Compound & Space group & Case & experiment & Functional & Remark & Result \\
\hline
wurtzite GaN & P63mc & +0.5% biaxial strain in the (0001) plane & - & PBEsol & - & ΔE vs. the undeformed cell 0.704 meV per atom; average of the two in-plane principal stresses (tension taken as positive) 2.109 GPa \\
SrAl$_2$B$_2$S$_7$ & R32 & - & - & PBE+D3(BJ) & - & E$_{form}$ -0.95 eV/atom \\
B2 AlRu & - & - & volume 13.39 Å³/atom (diffraction) & LDA & - & cell volume per atom 12.9 A^3/atom \\
Bi$_2$Te$_3$ & - & nanosheet & - & PBEsol & - & lowest Γ-point phonon frequency excluding acoustic modes (imaginary reported as negative) 38.94 cm⁻¹ \\
ordered CdS$_{0.5}$Se$_{0.5}$ & P3m1 & - & - & HSE03 & - & calculated E$_g$ 1.58 eV \\
Al$_3$NPSb & Cm & under uniaxial strain of +1.5% in the [100] direction & - & PBEsol & - & density of states N(E) averaged over approximately E$_F$ ± 0.2 eV 0.182 states/eV per atom; ΔE vs. the undeformed cell 1.745 meV per atom; uniaxial stress σ (positive in tension) 2.024 GPa \\
Mn$_2$NiSn & Ama2 & - & - & PBE & - & E$_{form}$ 0.03 eV/atom \\
ordered Si$_{0.5}$Ge$_{0.5}$ & P$\bar{6}$m2 & +1.6% biaxial (0001) strain at constant perpendicular cell length & - & MACE-MPA-0 (machine-learned potential) & - & ΔE vs. the undeformed cell 6.636 meV per atom; average of the two in-plane principal stresses (tension taken as positive) 2.911 GPa \\
ordered CsAuBr₁.₅Cl₁.₅ & No. 42 & -3.6% (100) biaxial strain & - & PET-OMAD-S (machine-learned potential) & doubtful: this method may have relaxed the cell to another structure than the given one & ΔE vs. the undeformed cell -1.798 meV per atom; average of the two in-plane principal stresses (tension taken as positive) -1.265 GPa \\
HfZr$_3$Ti$_2$N$_6$ & P$\bar{3}$m1 & - & - & SevenNet-l3i5 (machine-learned potential) & without LO-TO splitting & highest phonon wavenumber at q = 0 (without LO–TO splitting) 577 cm⁻¹ \\
CaFeSi2O6 & C2/c & -0.75% uniaxial strain along [001] & - & PBEsol+U & - & magnetization M 0.40 μ_B/atom \\
ordered WS$_{1.25}$Se$_{0.75}$ & Cm & +3% equibiaxial strain in (100) & - & LDA & - & calculated direct gap E$_g$,dir 1.284 eV \\
PbZnSnSe$_4$ & I$\bar{4}$ & - & - & PBEsol & - & cell volume per atom 30.4 A^3/atom \\
Sn2GeSi & P3m1 & +3% uniaxial strain along [0001] & - & PBE & doubtful & ΔE vs. the undeformed cell 6.250 meV per atom \\
NiPt & R-3m & - & - & PBEsol & - & cell volume per atom 13.0 A^3/atom \\
ordered W$_{0.5}$Mo$_{0.5}$N & Pmm2 & - & - & r2SCAN & - & density of states at the Fermi level 0.531 states/eV per atom; average Fermi velocity 5.400 10⁵ m/s \\
ordered InSe$_{0.75}$S$_{0.25}$ & P3m1 & - & - & PBE+D3(BJ) & without LO-TO splitting & highest phonon wavenumber at q = 0 (without LO–TO splitting) 261 cm⁻¹ \\
BaFe2HfO6 & R3 & -1.2% biaxial strain in the (0001) plane & - & PBEsol & - & lattice strain perpendicular to the (0001) planes 1.014 % \\
FePtNi6 & P4/mmm & +3.38% shear strain between [100] and [001] & - & PBE & - & magnetization M 0.88 μ_B/atom \\
HfFeH$_2$ & Cmmm & - & - & PBEsol & doubtful & E$_{form}$ -0.32 eV/atom \\
Pd$_5$CoSi$_2$Ge & Pm & - & - & MACE-MPA-0 (machine-learned potential) & - & cell volume per atom 14.2 A^3/atom \\
ordered Sn$_{0.5}$Ge$_{0.5}$O$_2$ & Cmmm & under uniaxial strain of -0.8% in the [100] direction & - & PBE & - & ΔE vs. the undeformed cell 0.809 meV per atom; uniaxial stress σ (positive in tension) -2.554 GPa \\
MgZnHf2O6 & R3 & -2.4% biaxial strain in the (0001) plane & - & PBEsol & - & cell volume per atom 11.1 A^3/atom \\
HfZr$_2$GeO$_8$ & I$\bar{4}$ & - & - & PBE & doubtful: it includes the strain energy of another functional's geometry & E$_{form}$ -2.99 eV/atom \\
hexagonal La$_2$O$_3$ & - & - & band gap 5.7 eV & GW (G0W0@PBE) & - & calculated E$_g$ 5.17 eV \\
AlB$_2$N$_3$ & Fmm2 & - & - & r²SCAN+rVV10 & - & maximum distance from Al to its first-shell neighbors 1.791 Å \\
WMo$_2$S$_6$ & Cm & under uniaxial strain of +0.75% in the [010] direction & - & PBE+D3(BJ) & - & a-axis lattice constant 12.12 Å; cell parameter along the b axis 3.178 Å; lattice parameter c 9.434 Å; calculated density 6.054 g/cm3; average distance from each atom to its closest neighbor 2.399 Å; minimum first-shell distance around Mo 2.395 Å \\
Td-WTe$_2$ & - & - & - & r²SCAN+D3(BJ) & - & density of states N(E) averaged over approximately E$_F$ ± 0.4 eV 0.224 states/eV per atom \\
Re3MoO12 & Cmmm & - & - & LDA & - & cell volume per atom 13.2 A^3/atom \\
tetragonal rutile SnO$_2$ & - & - & shear modulus 101.8 GPa (single crystal, average of measured elastic constants), Young's modulus 263 GPa (298 K) & AM05 & - & shear modulus (VRH average) 88.56 GPa; E$_{VRH}$ 229.3 GPa \\
Sr$_3$TeO$_6$ & R$\bar{3}$ & - & - & CHGNet 0.3.0 (machine-learned potential) & - & lowest Γ-point phonon frequency excluding acoustic modes (imaginary reported as negative) 75.28 cm⁻¹ \\
Na$_2$Ni$_2$CS & P4mm & +2% equibiaxial strain in (001) & - & PET-MAD-S 1.6 (machine-learned potential) & doubtful: it relaxed to a cell whose proportions differ from the given one's by over 8% & cell volume per atom 18.3 A^3/atom \\